anatase (titanium dioxide) / DFT-LDA / theoretical minimum direct band gap 2.385 eV [measured: smallest direct gap = 3.98 eV (anatase, experiment quoted from earlier work)]
Ag2TlBSe4 (space group I-4) / HSEsol / theoretical VBM–CBM gap 0.75 eV